First-principles data

Crystal & Symmetry & Case & lab value & Method & Remark & Volume [Å³/atom] \\
\hline
NbV4Si3 & I4/mcm & - & - & rev-vdW-DF2 & - & 14 \\
TaZrCN & P4/mmm & - & - & PET-OMat-S (machine-learned potential) & - & 12 \\
MgSnN2 & Ima2 & - & - & PBE & - & 17 \\
Al3PAs2 & Imm2 & - & - & r2SCAN & - & 22 \\
GeSc2Se2Te2 & I-4m2 & +2.25% [100] uniaxial strain & - & r2SCAN & - & 27 \\
ordered Hf0.25Ti0.75O2 & C222 & - & - & MACE-MPA-0+D3(BJ) (machine-learned potential) & - & 12 \\
laffittite (AgHgAsS3) & - & under biaxial strain of -1.6% in the (010) plane & unstrained AgHgAsS3 (Cc): volume 21.86 Å³/atom (diffraction) & PBE & - & 23 \\
NbMoPt2 & Pm & under biaxial strain of +2% in the (001) plane & - & MACE-MPA-0 (machine-learned potential) & - & 16 \\
Pb3WS6 & Fm-3m & - & - & PBE & - & 26 \\
TiTaW2 & P4/mmm & - & - & LDA & - & 16 \\
WS3 & P4/nmm & - & - & GFN1-xTB (tight binding) & doubtful: it relaxed to a cell whose proportions differ from the given one's by over 8% & 27 \\
Ta2Mo2O11 & R-3m & - & - & LDA & - & 15 \\
Li2Ga2Se3S & Cm & under biaxial strain of +2% in the (001) plane & - & PBEsol & - & 22 \\
ordered MoS1.5Te0.5 & P-3m1 & P3m1-ordered, unlike-pair fraction 5% & - & PBE+D3(BJ) & - & 19 \\
Na3Sb & Pmm2 & +0.8% [010] uniaxial strain & unstrained Na3Sb (P63/mmc): volume 29.48 Å³/atom (diffraction) & r2SCAN & - & 28 \\
ordered WSe0.5Te1.5 & P3m1 & P = 1.5 GPa & - & LDA & - & 22 \\
ordered Sn0.2Si0.3Ge0.5 & C2 & -1% [100] uniaxial strain & - & GFN1-xTB (tight binding) & - & 25 \\
bcc Ir & - & - & Ir (Fm-3m): volume 14.15 Å³/atom (diffraction) & revTPSS & - & 15 \\
HgRuP2 & R3m & P = 3 GPa & - & LAK & - & 21 \\
monoclinic BaBiO3 & C2/m & -0.5% [010] uniaxial strain & unstrained BaBiO3 (C2/m): volume 16.51 Å³/atom (diffraction) & PET-OMAD-S (machine-learned potential) & - & 16 \\
LaPtCdCu & F-43m & - & - & PBE & - & 21 \\
TiCoSi & Pnma & - & - & PBE & - & 13 \\
body-centered cubic Na & - & - & volume 39.49 Å³/atom (293 K, diffraction) & optB86b-vdW & - & 36 \\
TaWMo2Si8 & I-4m2 & - & - & CHGNet 0.3.0 (machine-learned potential) & - & 14 \\